First-principles data

GaInP2 [P-4m2], on the lattice of InGaAs2 by PET-MAD-S 1.6 (machine-learned potential) => incompressibility 44 GPa
PbTiBr6 [R3] by PBE0 => computed E_g (direct) 3.101 eV
MoWSe3Te, nanosheet, +1.5% uniaxial strain in its plane, at right angles to a shortest lattice vector, other dimensions held by HSE06@PBE (remark: doubtful) => ionization energy 5.43 eV
Mg2PBr [P3m1] by RPBE+D3 => computed E_g (direct) 1.934 eV
Cd2SSe [P1] by r²SCAN => V/N 27.1 Å³ per atom
Ge5Si3 [Cm], -3% uniaxial strain along [010], other dimensions held by LDA => computed band gap 0.00 eV
SnTa2S6 [C2/m] by PBE+D3(BJ) => D_calc 6.265 g/cm^3, average nearest-neighbor distance ⟨d_NN⟩ 2.502 Å, cell length a 11.42 Å, b lattice parameter 3.218 Å, cell parameter along the c axis 10.20 Å, cell angle beta (conventional cell) 107.8 deg
fcc Co by GGA-PBEsol (remark: doubtful) => elastic stiffness constant C12 194.0 GPa [experiment: C12 160 GPa (298 K)]
Hf2SSe2Te, nanosheet by GGA-PBE (remark: doubtful) => density of states N(E) averaged over approximately E_F ± 0.2 eV 0.106 states/eV per atom
NbTa4C5 [I4/mmm] by GGA-PBE => V/N 11.2 Å³ per atom
GaCsS2-mC16 [C2/c], +2.4% biaxial strain in the (001) plane by HSE06@PBE => computed band gap 3.96 eV
HfSTe, nanosheet by LDA+SOC => density of states N(E) averaged over approximately E_F ± 0.2 eV 0.251 states/eV per atom
AlBN2 [Amm2] by vdW-DF-C09 (remark: doubtful: it relaxed to a cell whose proportions differ from the given one's by over 8%) => V/N 10.0 Å³ per atom
Ga2B2N3P [Pmm2] by r²SCAN+D3(BJ) => computed band gap 0.00 eV
GaInPAs [R3m], +1.5% uniaxial strain along [0001], other dimensions held by PET-OMat-S (machine-learned potential) (remark: without LO-TO splitting) => highest Γ-point phonon frequency 296 cm^-1
GaInN2 [P3m1] by GGA-PBEsol => cell length a 3.354 Å, cell parameter along the c axis 5.501 Å, D_calc 6.586 g/cm^3, average nearest-neighbor distance ⟨d_NN⟩ 1.993 Å
NiAs-type TiS, -1.6% uniaxial strain along [0001] by PET-OMat-S (machine-learned potential) => V/N 14.7 Å³ per atom [experiment: unstrained TiS (P63/mmc): volume 15.18 Å³/atom (diffraction)]
Co8Si3Ge [Pm], -3% uniaxial strain along [010], other dimensions held by GGA-PBEsol (remark: doubtful: the average over energy may be far from the value at the Fermi level itself, and can even change the other way) => density of states N(E) averaged over approximately E_F ± 0.4 eV 0.969 states/eV per atom
CdGeN2 [R3m], at 12 GPa by LDA => V/N 12.3 Å³ per atom
Sr3HfZr2O9 [P4/mmm] by CHGNet 0.3.0 (machine-learned potential) => lowest Γ-point phonon frequency excluding acoustic modes (imaginary reported as negative) 20.40 cm^-1
CoZrH3 [Cmcm], spins alternating (001) planes by vdW-DF2 => density of states N(E) averaged over approximately E_F ± 0.2 eV 0.592 states/eV per atom, largest atomic spin magnetic moment 0.001 Bohr magnetons, energy difference ΔE relative to the calculation started from ferromagnetic (FM) order 45.03 meV per Co atom
A15 GaV3, spins ferromagnetic by GGA-PBEsol (remark: doubtful) => V/N 13.2 Å³ per atom
Ca2NI [R-3m], -2% uniaxial strain along [11-20] by CHGNet 0.3.0 (machine-learned potential) => strain energy 2.285 meV per atom, stress along the uniaxial loading direction (positive for tension) -1.582 GPa
CdMgS2 [R-3m], -0.8% uniaxial strain along [11-20] by GLLB-SC (remark: doubtful) => CBM effective mass 0.33 m_0